Simulation summary

DFT-PBEsol gives TeSi₃O₈ in C2 (remark: doubtful) a hole mass (harmonic mean over directions) of 5.629 m_e.
DFT-PBE gives Mn₄Ga₆Al₇Ge₄ in F4̄3m a largest spin moment on one atom of 0.450 μB.
GFN1-xTB (tight binding) predicts that ZrTi₃O₈ in C222 (uniaxial [001] strain of +1%) has a theoretical band gap of 1.72 eV.
r2SCAN+D3(BJ) predicts that InGa₂Sb₂As in Cm (remark: doubtful: it includes the strain energy of another functional's geometry) has a formation energy of -0.24 eV per atom.
PET-OMat-S (machine-learned potential) predicts that K₂NaGaAs₂ in Ibam ((001) plane strained biaxially by -3%) has a volume of 27.2 Å³ per atom. When unstrained K2NaGaAs2 (Ibam) is measured, the volume is 27.31 Å³/atom (diffraction).
DFT-PBE predicts that GaAlSb₂ in C2/m ((001) plane strained biaxially by +2%) has a mean in-plane stress, positive in tension of 2.019 GPa.
optB88-vdW gives a nanosheet of Sc₂SeTe₂ an electron effective mass of 0.56 electron masses.
DFT-r2SCAN predicts that TiWCu₆ in Pmm2 has a density of 10.10 g/cm³, a mean distance to the nearest neighbour of 2.526 Å, a lattice constant a of 4.233 Å, a lattice constant b of 5.530 Å, a lattice constant c of 4.307 Å and a mean distance from the W site to its 12 nearest neighbours of 2.612 Å.
DFT (LDA) gives Ca₂CdSnS₄ in P4/mmm a density of states within about 0.2 eV of the Fermi level of 0.086 states/eV per atom.
r2SCAN+rVV10 predicts that CdZnO₂ in P4/mmm has a formation energy of -1.18 eV per atom.
DFT-PBEsol gives Mn2NiCdSb2 in R3m a lattice constant a of 3.988 Å, a lattice constant c of 26.11 Å, a density of 7.266 g/cm³, a mean distance to the nearest neighbour of 2.568 Å, a shortest distance from Sb to its first shell of neighbours of 2.467 Å and a longest distance from Sb to its first shell of neighbours of 2.988 Å.
DFT-PBEsol predicts that InAlO₃ in R3c has a volume of 10.3 Å³ per atom.
DFT-PBEsol gives TiSiC₂ in P3m1 a volume of 11.6 Å³ per atom.
DFT-PBE gives MgLu₂O₄ in I4/mmm (at 3 gigapascals) (remark: doubtful) a lowest optical phonon at the zone centre (negative if imaginary) of -169.1 cm⁻¹.
MACE-MPA-0 (machine-learned potential) predicts that HfRu₂IrO₈ in Pmmm has a lowest optical phonon at the zone centre (negative if imaginary) of 62.75 cm⁻¹.
DFT-PBE gives Zr₂AlS₃ in P3̄m1 (at 0.5 gigapascals) a density of states within about 0.2 eV of the Fermi level of 0.336 states/eV per atom.